According to PBE, HfTi2VO8 (Pmmm, No. 47) has a unit-cell parameter a of 3.037 Å, a lattice parameter b of 6.588 Å, a c-axis length of 6.635 Å, a density ρ of 5.668 g/cc and an avg. NN distance rNN of 1.969 Å.

At the PBEsol level, NbMo (R-3m, No. 166) shows a unit-cell parameter a of 3.072 Å, a c-axis length of 12.30 Å, a density ρ of 9.357 g/cc and an avg. NN distance rNN of 2.711 Å.

According to PBE, KBBF (KBe2BO3F2) (R32, No. 155) has a unit-cell parameter a of 4.459 Å, a c-axis length of 19.49 Å, a density ρ of 2.285 g/cc, an avg. NN distance rNN of 1.612 Å, a shortest Be–neighbor distance in the first coordination shell of 1.545 Å and a longest Be–neighbour distance in the first coordination sphere of 1.647 Å. Experimentally, KBe2BO3F2 (R32) has a = 4.429 Å (R32 layered structure, 300 K, synchrotron powder XRD) and a density of 2.4 g/cm³ (single crystal).

According to PBE+D3(BJ), PbZnSiS4 (R3m) has a unit-cell parameter a of 3.546 Å, a c-axis length of 42.79 Å, a density ρ of 4.584 g/cc, an avg. NN distance rNN of 2.414 Å, a shortest Zn–neighbor distance in the first coordination shell of 2.231 Å and a longest Zn–neighbour distance in the first coordination sphere of 2.466 Å.